Simulation summary

crystal & symmetry & system & measured & functional & remark & result \\
\hline
4H-ZnS & P63mc & +0.5% biaxial strain in the (11-20) plane & - & PET-MAD-S 1.6 (machine-learned potential) & - & elastic strain energy 0.444 meV/atom; ⟨σ∥⟩ (tension positive) 0.700 GPa \\
orthorhombic NiMn5Fe6 & Immm, #71 & - & - & GGA-PBEsol & doubtful & ρ 8.907 g cm⁻³; mean distance to the closest neighbouring atom 2.432 Å; a 3.451 Å; unit-cell edge length b 6.990 Å; c lattice constant 10.33 Å; ⟨dNN⟩ (Mn site, 12-fold coordination) 2.447 Å \\
hexagonal AlInZn4O7 & P6_3/mmc, #194 & - & - & HSE06@PBE & - & calculated electronic band gap 3.10 eV \\
tetragonal InPtSi & P4/nmm, #129 & +1.5% strain along [110], no Poisson relaxation & - & GGA-PBEsol & - & N(E) within ~0.2 eV of EF 0.339 states/eV per atom; elastic strain energy 2.299 meV/atom; uniaxial tensile stress (negative in compression) 2.448 GPa \\
C16H22O8 & P-1 & at 2 GPa & C16H22O8 (P-1) at ambient pressure: volume = 9.77 Å³/atom (293 K, diffraction) & HSE06+D3(BJ) & doubtful: the cell isn't fully relaxed & average volume per atom 8.2 Å3/atom \\
ilmenite SnCdO3 & - & uniaxially strained by -1% along [11-20] & - & PET-OMAD-S+D3(BJ) (machine-learned potential) & - & average volume per atom 12.7 Å3/atom \\
Cs3PSeS2 & Cm & Cm order with 33% unlike pairs & - & HSE & - & heat of formation -1.00 eV atom⁻¹ \\
CdAlPTe & R3m & - & - & SevenNet-l3i5 (machine-learned potential) & - & heat of formation -0.40 eV atom⁻¹ \\
C8H4Cr2S8P2 & Cmce & - & - & r2SCAN0 & - & calculated direct band gap 2.877 eV \\
Hf6Zn4InPb & I4/mmm & +1% biaxial strain in the (001) plane & - & GGA-PBEsol & - & calculated electronic band gap 0.00 eV \\
GaAs & P2/m & - & - & WC & - & N(E) within ~0.2 eV of EF 0.454 states/eV per atom; average electron speed at the Fermi level 12.09 10⁵ m/s \\
orthorhombic NbSrNO2 & Ima2, #46 & at 10 GPa & - & r²SCAN & - & average volume per atom 12.7 Å3/atom \\
Mg2CuAlS4 & I-42m & - & - & GGA-PBEsol & - & average volume per atom 20.3 Å3/atom \\
orthorhombic Pt5Co2Fe & Cmmm, #65 & - & - & BEEF-vdW & - & net magnetic moment μ 1.05 μ_B/atom \\
Ba3CaS4 & P4/mmm & - & - & r²SCAN & - & heat of formation -2.37 eV atom⁻¹ \\
chalcopyrite MgSiP2 & I-42d, #122 & - & - & GGA-PBEsol & - & heat of formation -0.42 eV atom⁻¹ \\